First-principles data

According to LDA+U, monoclinic ordered Zr₀.₅Ti₀.₅O₂ (space group P2₁/m) has a volume of 18.5 Å^3/atom.

At the PBE+D3(BJ) level, monoclinic ZrHf₂S₄Se₂ (space group C2/m) shows a volume of 22.6 Å^3/atom.

At the PET-OMat-S (machine-learned potential) level, orthorhombic Al₆CuNi₃Co₂ (space group Pmm2) shows a volume of 12.1 Å^3/atom.

According to PBEsol, tetragonal CdPtPd₅Li (space group P4/mmm) has a volume of 14.7 Å^3/atom.

In experiments on Pd3P (Pnma), the volume is 14.35 Å³/atom (diffraction). According to PET-MAD-S 1.6 (machine-learned potential), cementite-type Pd₃P has a volume of 14.6 Å^3/atom.

At the r2SCAN+rVV10 level, CaPbTi2O5S (space group Amm2) shows a volume of 14.6 Å^3/atom.

At the PBEsol level, orthorhombic cadmium aluminum oxide (space group Cmcm) shows a volume of 9.5 Å^3/atom.

According to PBE, Cs2KRbS6 (space group Cm) has a volume of 33.4 Å^3/atom.